formula, symmetry, case, functional, remark, result, observed
SrCr2Si2O8, P-3c1, -, PBE+U, -, highest spin moment of any atom 2.880 Bohr magnetons, -
AuCrO2, C2/m, -, rSCAN, -, highest spin moment of any atom 2.801 Bohr magnetons, -
CrOBr, -, nanosheet, HSEsol, -, highest spin moment of any atom 2.949 Bohr magnetons, -
AuMnF4, I4/mcm, -, r²SCAN, -, highest spin moment of any atom 4.610 Bohr magnetons, -
K2FeGaAs2, Cmce, -, GGA-PBE, -, highest spin moment of any atom 2.750 Bohr magnetons, -
NdBi2O4Br, P4/mmm, -, GGA-PBE, -, highest spin moment of any atom 2.810 Bohr magnetons, -
MnS, P63/mmc, in the MnSe lattice, SCAN, doubtful: it relaxed to a cell whose proportions differ from the given one's by over 8%, highest spin moment of any atom 4.535 Bohr magnetons, "unstrained MnS (α, Fm-3m): ordered moment = 5 μB (for Mn, 4.2 K)"
MgNiO2, R-3m, ε_biax = +2.4% in the (0001) plane, GGA-PBEsol, -, highest spin moment of any atom 1.508 Bohr magnetons; strain energy per atom 10.66 meV/atom; mean in-plane normal stress in the tension-positive convention 7.892 GPa, -
Li4V5O12, P-3, -, PBE+U, -, highest spin moment of any atom 1.790 Bohr magnetons, -
Eu4Rh3Ga16, P4/mmm, -, PBE+U, -, highest spin moment of any atom 6.680 Bohr magnetons, -
Tl3NiF6, Fm-3m, -, r²SCAN, -, highest spin moment of any atom 1.610 Bohr magnetons, -
CrGaO3, R32, -, GGA-PBE, -, highest spin moment of any atom 2.945 Bohr magnetons, -
MnO, R-3m, ε_biax = -1% in the (0001) plane, GGA-PBE, "doubtful: differences from other cells or methods may come from unequal k-meshes, smearings or other settings", highest spin moment of any atom 4.048 Bohr magnetons, "unstrained MnO (AF rB1 (rhombohedrally distorted B1), R-3m): ordered moment = 4.45 μB (for Mn)"
FeAs, Pnma, in the FeP lattice, GGA-PBEsol, -, highest spin moment of any atom 0.525 Bohr magnetons, "unstrained FeAs (MnP type, Pnma): ordered moment = 0.5 μB (for Fe, double helix magnetic order)"
PbBiFeTiO6, Imm2, "-1.5% biaxial strain in the (100) plane, other dimensions held", DFT-LDA, -, highest spin moment of any atom 4.008 Bohr magnetons, -
Pb2TiTaO6, P4/mmm, +0.5% axial strain in the [100] direction, DFT-LDA, doubtful, highest spin moment of any atom 0.000 Bohr magnetons, -
Ba2SrNi6P6, Immm, -, GGA-PBE, -, highest spin moment of any atom 0.000 Bohr magnetons, -
NaMnAsO4, Pnma, -, HSEsol, not the ground state, highest spin moment of any atom 4.219 Bohr magnetons, -
rhombohedral LaFeO3, -, "AFM, alternating (0001) planes", WC, -, highest spin moment of any atom 3.797 Bohr magnetons, LaFeO3 (Pnma): ordered moment = 4.6 μB (for Fe)
Li2MgV3O8, P31c, -, PBE+U, -, highest spin moment of any atom 1.030 Bohr magnetons, -
MnNiP2S6, C2, ε_biax = -2.4% in the (001) plane, vdW-DF-C09, -, highest spin moment of any atom 4.149 Bohr magnetons, -
EuNi3Al6, Pmmn, -, PBE+U, -, highest spin moment of any atom 6.670 Bohr magnetons, -
NiBr2, R-3m, ε_biax = +1.6% in the (0001) plane, r²SCAN+rVV10, -, highest spin moment of any atom 1.513 Bohr magnetons; strain energy per atom 3.911 meV/atom; mean in-plane normal stress in the tension-positive convention 1.708 GPa, unstrained NiBr2 (R-3m): ordered moment = 2 μB (for Ni)
ScFeO3, Cc, -, PBE+U, -, highest spin moment of any atom 4.250 Bohr magnetons, "ScFeO3 (R3c): ordered moment = 3.71 μB (for Fe, 5 K, neutron powder diffraction)"
PdCrO2, C2/m, -3% axial strain in the [010] direction, GGA-PBE, -, highest spin moment of any atom 2.613 Bohr magnetons; strain energy per atom 7.600 meV/atom; uniaxial stress (tension positive) -6.939 GPa, "PdCrO2 (R-3m): ordered moment = 2.2 μB (for Cr, at 2 K, by neutron diffraction, on a single crystal)"
Ba2Sr2Ni3F14, P-62m, -, r²SCAN, -, highest spin moment of any atom 1.760 Bohr magnetons, -
BaSr2Cr6O12, P-6, -, PBE+U, -, highest spin moment of any atom 2.990 Bohr magnetons, -
CsCoNiF6, Imma, -, r²SCAN, -, highest spin moment of any atom 3.200 Bohr magnetons, -
Nb4FeGeSi2, I4/mcm, -, GGA-PBE, -, highest spin moment of any atom 2.230 Bohr magnetons, -
Sr3ZrTiRuO9, P3m1, -2.4% axial strain in the [0001] direction, LDA+U, -, highest spin moment of any atom 1.330 Bohr magnetons, -
FeCo2B, Pnma, -, GGA-PBE, -, highest spin moment of any atom 2.400 Bohr magnetons, -
NaLuNi6O8, P1, -, r²SCAN, -, highest spin moment of any atom 0.990 Bohr magnetons, -